Computed values

We ran DFT-HSE06 on a sheet of ZrS2 and found that its computed band gap is 1.85 eV. We ran GW (G0W0 from PBE) on w-BN (P63mc) ((10-10) plane strained biaxially by -1%) and found that its computed band gap is 6.73 eV. When unstrained BN (phase not stated) is measured, the band gap is 6.4 eV (300 K, indirect). We ran PBE0@PBE on orthorhombic ordered Hf0.5Zr0.5O2 (Pmmn) and found that its computed band gap is 7.00 eV. When cubic BaSrHfZrO6 (F-43m) is calculated with DFT-HSE06, the computed band gap is 5.02 eV. When FeSi-type RuSi (P213) is calculated with HSE06@PBE (remark: doubtful: the step to a band edge, which was taken from another method's bands, may not hold here), the computed band gap is 0.34 eV. In experiments on it, the band gap is 0.31 eV (activated resistivity). When Ca5Ge3H (I4/mcm) (+6.75% shear strain between [100] and [001]) is calculated with PBE+D3(BJ), the computed band gap is 0.00 eV. We ran HSE06@PBE on Na3AlCSe (Ima2) (-1% biaxial strain in the (001) plane) and found that its computed band gap is 1.24 eV. We ran optB88-vdW on cubic double perovskite Cs2AgInBr6 (remark: doubtful: the gap is so narrow that the bands may be crossed or inverted) and found that its computed band gap is 0.11 eV. Experimentally, Cs2AgInBr6 (Fm-3m) has an optical gap of 2.36 eV (powder, diffuse reflectance). We ran HSE06@PBE on tetragonal Pb2HfSnO6 (P4/mmm) and found that its computed band gap is 3.62 eV. We ran GW (G0W0 from PBE) on 2H-GaAs and found that its computed band gap is 0.58 eV. As measured, GaAs (phase not stated) has a band gap of 1.43 eV (E0 gap). We ran revPBE on monoclinic Ti2Pt2S7Se (Cm) and found that its computed band gap is 0.45 eV. When HfNbIr2O8 (C2/m) is calculated with MS2, the computed band gap is 0.00 eV. We ran DFT-r2SCAN on tetragonal Li2TiMoO6 (P4/mmm) (remark: doubtful: so small a gap may close between the k-points) and found that its computed band gap is 0.03 eV. We ran HSE06@PBE on tetragonal BaPbSn2O6 (P4/mmm) and found that its computed band gap is 2.85 eV. We ran HSE06@PBE on CdZnS2 (R3m) (on the lattice of CdZnSe2) and found that its computed band gap is 1.97 eV. We ran PBE0@PBE on monoclinic ordered Sn0.25Si0.75O2 (C2) and found that its computed band gap is 6.21 eV. We ran DFT-r2SCAN on hexagonal WC (P63mc) ((0001) plane strained biaxially by +2%) and found that its computed band gap is 0.00 eV. Experiment gives unstrained WC (P-6m2) a band gap of 0 eV (a metal, no gap). When tetragonal K2SnBr6 ((001) plane strained biaxially by +2.4%) is calculated with PBE0@PBE, the computed band gap is 3.29 eV. We ran DFT-PBEsol on VHf2NbC4 (Pmmm) (-2% biaxial strain in the (001) plane) and found that its computed band gap is 0.00 eV. When cubic PbTiO3 (Pm-3m) (under 5 GPa) is calculated with DFT-HSE06, the computed band gap is 2.65 eV. We ran B3LYP on monoclinic Mg3Cd4HgSe8 (Pm) and found that its computed band gap is 2.25 eV. When orthorhombic BeZnO2 (Pmn21) is calculated with optB88-vdW, the computed band gap is 2.51 eV. When an isolated sheet of In3Ga3S2Se4 is calculated with PBE+D4, the computed band gap is 1.86 eV. When monoclinic TaP2 (C2/m) (lattice fixed to that of MoP2) is calculated with DFT-PBE, the computed band gap is 0.00 eV.